Simulation summary

Compound	Symmetry	System	Method	Remark	Result	measured
Zr2HfC3	I4/mmm	-	LDA	-	density of states within about 0.2 eV of the Fermi level 0.145 states/eV per atom	-
ordered Ta0.5Nb0.5Re	C2/m	-	r²SCAN	-	lattice constant a 5.552 Å; lattice constant b 8.930 Å; lattice constant c 2.773 Å; density 16.62 g/cm³; mean distance to the nearest neighbour 2.741 Å; β of the conventional cell 110.0 °	-
FePtNi	I4mm	in the FeCoNi lattice	GGA-PBEsol	-	density of states within about 0.2 eV of the Fermi level 0.717 states/eV per atom; mean Fermi velocity 2.969 10⁵ m/s; spin polarisation near the Fermi level -25.66 %; largest spin moment on one atom 2.745 μB	-
CoVO4	Cmmm	-0.5% biaxial strain in the (010) plane	GGA-PBEsol	-	lattice constant a 6.130 Å; lattice constant b 6.250 Å; lattice constant c 2.791 Å; density 5.401 g/cm³; mean distance to the nearest neighbour 1.854 Å; shortest distance from V to its first shell of neighbours 1.866 Å	-
ordered WS1.5Te0.5	Imm2	uniaxial [100] strain of +1%	B3LYP	-	calculated smallest direct gap 1.459 eV	-
YIn2AlN4	I4/mmm	at 4 GPa	LDA	-	calculated smallest direct gap 0.547 eV	-
ordered Ge0.3Si0.7	Imm2	+1.6% biaxial strain parallel to (001), zero out-of-plane strain	GGA-PBEsol	-	mean in-plane stress, positive in tension 3.021 GPa	-
InGaO3	R-3	-1.2% biaxial strain in the (0001) plane	GGA-PBEsol	-	mean electron mass 0.19 electron masses	-
TaTi2SnSe8	P2/m	external pressure of 2 GPa	PBE+D3(BJ)	doubtful	density of states within about 0.4 eV of the Fermi level 0.365 states/eV per atom	-
t-tellurium	-	uniaxial [11-20] strain of -1.5%	PBE+D3(BJ)	without LO-TO splitting	top optical phonon 125 cm⁻¹	unstrained Te (P3221): highest zone-centre phonon = 142 cm⁻¹ (Raman)
SnPt2Se6	-	sheet, on the lattice of SnPt2S6	HSE	-	calculated band gap 1.4 eV	-
gallium phosphide	R-3m	-	GGA-PBE	-	elastic Debye temperature 411.1 K	GaP (zincblende, F-43m): Debye temperature = 445 K
ordered InSe0.75S0.25	P-6m2	-	HSE	doubtful: it includes the strain energy of another functional's geometry	energy relative to the P3m1 order 0.038 meV/atom	-
Hf5C2Ge2Sn	R3m	-	PET-MAD-S 1.6 (machine-learned potential)	-	volume 21 Å³ per atom	-
Zr2CS MAX phase	P63/mmc	-	SevenNet-0 (machine-learned potential)	-	energy of formation -1.4 eV per atom	-
ordered Ta0.5Nb0.5As0.5P0.5	Imm2	-	GGA-PBEsol	-	density of states within about 0.2 eV of the Fermi level 0.181 states/eV per atom	-
Ti3NiSi4	Pm	-	GGA-PBEsol	-	density of states within about 0.2 eV of the Fermi level 0.487 states/eV per atom	-
cubic perovskite lithium barium fluoride	-	shear strain of +4.5% between the [110] and [001] directions	optB88-vdW	-	lowest optical phonon at the zone centre (negative if imaginary) 122.3 cm⁻¹	-
Ta3Nb3CN2	P3m1	-2.25% biaxial strain in the (0001) plane	MACE-MPA-0 (machine-learned potential)	-	energy relative to the unstrained cell 19.01 meV/atom; mean in-plane stress, positive in tension -10.31 GPa	-
Hf3GeO8	P-4m2	-	GGA-PBE	doubtful	calculated smallest direct gap 1.076 eV	-
In3AlP4	Cm	-	r²SCAN	-	lattice constant a 13.58 Å; lattice constant b 4.093 Å; lattice constant c 7.096 Å; density 4.234 g/cm³; mean distance to the nearest neighbour 2.458 Å; β of the conventional cell 99.97 °	-
Fe7Co	Im-3m	-	LDA (VWN)	-	net moment 2.2 μB per atom	-
Cd2BeS2Se	P3m1	-	GGA-PBE	-	lowest optical phonon at the zone centre (negative if imaginary) 33.47 cm⁻¹	-
CaGaAl2As	P3m1	-1% uniaxial strain along [0001]	PET-OMAD-S (machine-learned potential)	-	volume 21 Å³ per atom	-